r2SCAN+SOC predicts that MnP-type PtGe (space group Pnma) (-0.75% biaxial strain in the (100) plane) has a mean atomic volume of 16 Å^3/atom. Measurements on unstrained PtGe (Pnma) find a volume of 16.14 Å³/atom (diffraction). r²SCAN gives MgCu$_{2}$GeTe$_{4}$ (space group I$\bar{4}$2m, no. 121) (+1.5% biaxial strain in the (001) plane) a mean atomic volume of 29 Å^3/atom. PET-OMAD-S (machine-learned potential) gives θ-TaN (space group P$\bar{6}$m2, no. 187) a mean atomic volume of 11 Å^3/atom. When it is measured, the volume is 10.78 Å³/atom (diffraction). HSE gives delafossite CuGaO$_{2}$ a mean atomic volume of 11 Å^3/atom. Experiment gives CuGaO2 (R-3m) a volume of 11.32 Å³/atom (diffraction). HISS gives Sn$_{2}$Ge$_{3}$C (space group P3m1, no. 156) (+1.2% biaxial strain in the (10-10) plane) a mean atomic volume of 22 Å^3/atom. HSE gives ordered PbSe$_{0.5}$Te$_{0.5}$ (space group Pmm2, no. 25) (+2.4% uniaxial strain along [010]) a mean atomic volume of 33 Å^3/atom. DFT-LDA predicts that Zr2Co (space group I4/mcm) has a mean atomic volume of 17 Å^3/atom. As measured, it has a volume of 18.62 Å³/atom (diffraction). vdW-DF2 gives Rb$_{3}$PSe$_{4}$ (space group I$\bar{4}$3m, no. 217) a mean atomic volume of 37 Å^3/atom. vdW-DF3-opt1 predicts that Pt$_{2}$Cu$_{2}$AsPS$_{4}$ (space group Cm, no. 8) (at 12 GPa) has a mean atomic volume of 16 Å^3/atom. PET-OMat-S (machine-learned potential) predicts that BaMnSO (space group P21/m) has a mean atomic volume of 21 Å^3/atom. HISS gives Ga2InAsSb2 (space group Imm2) a mean atomic volume of 28 Å^3/atom. GGA-PBEsol gives KNaCa$_{2}$Cl$_{2}$Br$_{4}$ (space group Amm2, no. 38) a mean atomic volume of 28 Å^3/atom. DFT-LDA gives C15 Laves phase TaV$_{2}$ (+1.6% biaxial strain in the (111) plane) a mean atomic volume of 14 Å^3/atom. When unstrained TaV2 (Fd-3m) is measured, the volume is 15.29 Å³/atom (diffraction). HSE predicts that CaSn$_{2}$S$_{3}$ (space group I4/mmm, no. 139) has a mean atomic volume of 24 Å^3/atom. r²SCAN predicts that Rb4ClBr3 (space group Pm-3m) has a mean atomic volume of 40 Å^3/atom. r²SCAN predicts that Hf$_{2}$GaAs$_{3}$ (space group P$\bar{4}$m2, no. 115) has a mean atomic volume of 18 Å^3/atom. PET-OMAD-S (machine-learned potential) predicts that rhombohedral BaTiO$_{3}$ has a mean atomic volume of 13 Å^3/atom. Experiment gives it a volume of 12.84 Å³/atom (diffraction). MACE-MPA-0 (machine-learned potential) predicts that DyAu3Ga2 (space group P6/mmm) has a mean atomic volume of 20 Å^3/atom. r²SCAN predicts that Na$_{4}$GaICl$_{4}$ (space group C2/m, no. 12) has a mean atomic volume of 26 Å^3/atom. HSE predicts that ZrTiSi (space group I4/mmm, no. 139) (-1.2% biaxial strain in the (001) plane) has a mean atomic volume of 17 Å^3/atom. GGA-PBEsol predicts that PdPt$_{5}$Ag$_{2}$ (space group Immm, no. 71) has a mean atomic volume of 15 Å^3/atom. r2SCAN+D3(BJ) predicts that NaAgAl$_{2}$S$_{4}$ (space group I$\bar{4}$, no. 82) (-2% biaxial strain in the (001) plane) has a mean atomic volume of 21 Å^3/atom. PET-MAD-S 1.6 (machine-learned potential) gives AgCuZnSiSe$_{4}$ (space group I$\bar{4}$, no. 82) (+0.5% biaxial strain in the (100) plane) a mean atomic volume of 23 Å^3/atom. r2SCAN+rVV10 gives LiTlO (space group R$\bar{3}$m, no. 166) a mean atomic volume of 15 Å^3/atom.